DFT results

Compound, Symmetry, Case, Theory, Result, measured
orthorhombic silicon diarsenide, -, -, G0W0 from r2SCAN, "fast impact-ionisation onset E_onset (electrons, G0W0) 4.76 eV; one-shot GW band gap adopted for the impact-ionization rate calculation 1.70 eV; hole energy at the onset of rapid impact ionization from G₀W₀ 4.6 eV; G0W0 quasiparticle lifetime of electrons 15 eV above the conduction band minimum 0.48 fs", -
Mg2GaSbO6, R3, -, DFT (r2SCAN), bulk elastic modulus 184 GPa, -
PbTi3O7, P21/m, -, hybrid DFT (HSE06), formation energy from the elements -2.84 eV per atom, -
Mg3ZnS4, Pmn21, "temperature: 300, mass of: S, mass: 79.0", "Boltzmann equation in r2SCAN+rVV10, with S's mass set to 79", "relative coherence contribution to the lattice thermal conductivity at 300 K (BTE, r2SCAN, one element's mass changed) 0.93 %; r2SCAN BTE 4ph share of heat-carrying phonon scattering at T = 300 K with mass substitution on one element 14.3 %; Λ_50 at 300 K (phonon BTE, r2SCAN, mass of one element changed) 104.2 nm; BTE-calculated LTC along the a axis at 300 K using r2SCAN with one element assigned a different mass 16.03 W/(m·K); b-axis lattice thermal conductivity at 300 K (BTE, r2SCAN) with the atomic mass of one element changed 15.48 W/(m·K); κ_ph ∥ c (300 K, phonon BTE, DFT-r2SCAN, modified mass for one element) 16.89 W/(m·K)", -
hafnium titanate, P21212, compare: mixture, DFT (LDA), volume in the local-density approximation 10.86 Å^3/atom; energy of formation ΔE_f (DFT-LDA) -3.578 eV per atom, "HfTiO4 (orthorhombic alpha-PbO2 type, disordered, Pbcn): formation enthalpy = -2034 kJ/mol (powder, 298 K, oxide-melt solution calorimetry with tabulated oxide enthalpies)"
Y2CdS4 thiospinel, -, -, hybrid DFT (HSE06), formation energy from the elements -1.90 eV per atom, -
Y6TaO12, R-3, -, r2SCAN+rVV10, "maximum on-site magnetic moment 0.16 μ_B; magnetisation μ_0M 0.05 T; lowest energy among non-FM spin configurations, referenced to FM 15 meV per magnetic atom", -
AgIn3P2Se2, P-4m2, -, DFT (r2SCAN), calculated E_g (direct) 0.42 eV, -